Calculated properties

HSE06 hybrid DFT gives Ca2Bi10O17 (P1) a theoretical lowest direct bandgap of 3.51 eV and a theoretical band gap with SOC of 3.26 eV. r2SCAN meta-GGA gives Zr₃BS₃ (P2₁/m) a volumetric mass density of 4.74 g/cc, an E_hull (compound itself excluded from the hull) of 100 meV/atom, an E_coh of 6.18 eV atom⁻¹ and a density of states at the Fermi energy of 0.26 per eV per atom. HSE06+D3 gives WSe2 (P63/mmc) a theoretical lowest direct bandgap of 2.12 eV, a volumetric mass density of 10.00 g/cc and an E_hull (compound itself excluded from the hull) of -637 meV/atom. Measurements on it find a smallest direct gap of 1.69 eV (as the energy of the A exciton, extrapolated to 0 K, by reflectance contrast spectroscopy, on a flake 20 nm thick) and a density of 9.4 g/cm³ (2H). r2SCAN+U gives VGaSc₂O₆ (Ibca) a formation energy of -3.1 eV atom⁻¹.